HfZrNb2O8 (space group Pmm2), -1% biaxial strain in the (001) plane / DFT-r2SCAN (remark: doubtful: the average over energy may be far from the value at the Fermi level itself, and can even change the other way) / density of states within about 0.4 eV of the Fermi level 0.464 states/eV per atom
L10 NiAu, spins ferromagnetic / DFT-PBEsol / magnetic moment 0.16 μB per atom
HfSi2N4 (space group R3m), on the lattice of GeSi2N4 / DFT-PBEsol / calculated band gap 2.10 eV
orthorhombic platinum silicide (space group Pnma, No. 62), +1% biaxial strain in the (001) plane / DFT-PBE / density of states within about 0.2 eV of the Fermi level 0.241 states/eV per atom / energy relative to the unstrained cell 2.384 meV/atom / mean in-plane stress, positive in tension 2.496 GPa
Fe2Mo (space group P63/mmc) / DFT-PBEsol (remark: doubtful) / volume 11.7 Å³ per atom
Ga$_{3}$Al$_{3}$N$_{5}$P (space group Cm, No. 8), +3% biaxial strain in the (001) plane / MACE-MPA-0 (machine-learned potential) / energy relative to the unstrained cell 17.22 meV/atom / mean in-plane stress, positive in tension 7.022 GPa
Si$_{2}$SbAsTe$_{5}$ (space group P3m1, No. 156), P3m1 order with 40% unlike pairs / DFT (LDA) (remark: doubtful: it includes the strain energy of another functional's geometry) / energy relative to the P3m1 order with 20% unlike pairs -7.098 meV/atom
willemite-II Si3N4 (space group I-43d), -2% biaxial strain in the (001) plane / DFT-PBEsol / volume 9.4 Å³ per atom; vs experiment: unstrained Si3N4 (P63/m): volume 10.39 Å³/atom (150 K, diffraction)
Pt3ZnO6 (space group Cmmm), +1% uniaxial strain along [100] / DFT-r2SCAN / longest distance from O to its first shell of neighbours 2.176 Å / mean transverse strain -0.287 %
MnBi$_{2}$P$_{2}$I$_{2}$ (space group R-3m, No. 166) / LDA (VWN) (remark: doubtful) / density of states within about 0.2 eV of the Fermi level 0.200 states/eV per atom / spin polarisation near the Fermi level -14.84 %
Li-Au compound LiAu$_{2}$ (space group P-3m1, No. 164), +1.2% biaxial strain in the (0001) plane / SevenNet-l3i5 (machine-learned potential) / energy relative to the unstrained cell 3.421 meV/atom / mean in-plane stress, positive in tension 2.606 GPa
diamond-cubic Ge (space group Fd-3m) / GFN1-xTB (tight binding) / Vickers hardness (empirical estimate) 4.890 GPa / longitudinal speed of sound in a polycrystal 4.768 km/s / transverse speed of sound in a polycrystal 2.559 km/s / elastic Debye temperature 293.4 K; vs experiment: Knoop hardness 780 kgf/mm² (diamond, 300 K), longitudinal speed of sound 5.41 km/s, transverse speed of sound 3.18 km/s (298 K, quasi-isotropic), Debye temperature 360 K (diamond, mean value)
Ga2B2N3As (space group Pmm2), at 2 GPa / r²SCAN+rVV10 / volume 13.4 Å³ per atom
cubic cesium lead bromide, +4.5% shear strain between [110] and [001] / CHGNet 0.3.0+D3(BJ) (machine-learned potential) / lowest optical phonon at the zone centre (negative if imaginary) -28.16 cm⁻¹
In$_{2}$O$_{3}$ (indium oxide) (space group Pnma, No. 62) / DFT-PBE (remark: doubtful: it includes the strain energy of another functional's geometry) / energy relative to the R-3c structure 203.1 meV/atom
HfTeSe (space group P3m1, No. 156) / DFT (LDA) / volume 25.6 Å³ per atom
FePt (iron platinum) (space group Pm-3m, No. 221) / AM05 (remark: not the ground state) / density of states within about 0.2 eV of the Fermi level 1.513 states/eV per atom / mean Fermi velocity 2.859 10⁵ m/s / spin polarisation near the Fermi level -82.53 % / largest spin moment on one atom 3.024 μB; vs experiment: FePt (chemically ordered): ordered moment 2.8 μB (for Fe, neutron diffraction)
ordered Al$_{3}$Si$_{0.5}$Ge$_{0.5}$ (space group P-6m2, No. 187), +3% uniaxial strain along [1-100] / PET-OMAD-S (machine-learned potential) / volume 16.2 Å³ per atom
iron aluminum hydride (Fe$_{3}$AlH) (space group Pm-3m, No. 221) / DFT-PBEsol / density of states within about 0.2 eV of the Fermi level 0.717 states/eV per atom / spin polarisation near the Fermi level -83.57 % / largest spin moment on one atom 1.876 μB
ordered Ge$_{1.5}$Si$_{1.5}$N$_{4}$ (space group C2, No. 5), +2.4% uniaxial strain along [001], other dimensions held / DFT-PBEsol / calculated smallest direct gap 2.809 eV
SnGe$_{3}$Si$_{8}$ (space group P3m1, No. 156), +1% uniaxial strain along [0001] / DFT-PBE / mean transverse strain -0.164 %
ordered Hf$_{0.25}$Zr$_{0.75}$O$_{2}$ (space group I-42m, No. 121) / HSE06@PBE / calculated smallest direct gap 6.201 eV
Sn$_{2}$Si$_{2}$CGe$_{3}$ (space group Amm2, No. 38) / DFT-PBEsol / formation energy 0.34 eV per atom
PbSi$_{3}$C$_{2}$Ge$_{2}$ (space group P3m1, No. 156) / DFT-PBE / density of states within about 0.2 eV of the Fermi level 0.211 states/eV per atom
LuNbO$_{4}$ (lutetium niobate) (space group P-4m2, No. 115) / MACE-MPA-0 (machine-learned potential) / volume 11.3 Å³ per atom
niobium tungsten selenide (NbWSe$_{4}$) (space group P-3m1, No. 164), -2.4% biaxial strain in the (0001) plane / GFN1-xTB (tight binding) / density of states within about 0.4 eV of the Fermi level 0.617 states/eV per atom / energy relative to the unstrained cell 9.635 meV/atom / mean in-plane stress, positive in tension -3.668 GPa
ordered Zr$_{0.5}$Hf$_{0.5}$O$_{2}$ (space group Cmmm, No. 65) / revTPSS / volume 12.8 Å³ per atom
CoAlO3 (space group R-3), at 6 GPa / DFT-PBEsol (remark: doubtful) / hole mass (harmonic mean over directions) 3.877 m_e
MnFeSSe, 2D slab, +2.4% uniaxial strain in its plane, at right angles to a shortest lattice vector, other dimensions held / DFT-PBEsol (remark: doubtful) / density of states within about 0.2 eV of the Fermi level 0.539 states/eV per atom / spin polarisation near the Fermi level 14.05 % / largest spin moment on one atom 2.523 μB / energy relative to the unstrained cell 1.205 meV/atom / uniaxial stress, positive in tension 0.571 N/m
sodium tin arsenide (NaSn$_{2}$As$_{2}$) (space group R-3m, No. 166) / rev-vdW-DF2 / volume 26.2 Å³ per atom; vs experiment: volume 25.55 Å³/atom (diffraction)
PbSnSSe (space group Pmm2), -2.25% biaxial strain in the (001) plane / DFT-PBE / lattice constant a 4.150 Å / lattice constant b 5.886 Å / lattice constant c 4.494 Å / density 6.610 g/cm³ / mean distance to the nearest neighbour 2.846 Å / shortest distance from S to its first shell of neighbours 2.736 Å
ordered Sn$_{0.4}$Si$_{0.6}$ (space group Cm, No. 8), +2% biaxial strain in the (001) plane, other dimensions held / SevenNet-0 (machine-learned potential) / lowest optical phonon at the zone centre (negative if imaginary) 53.74 cm⁻¹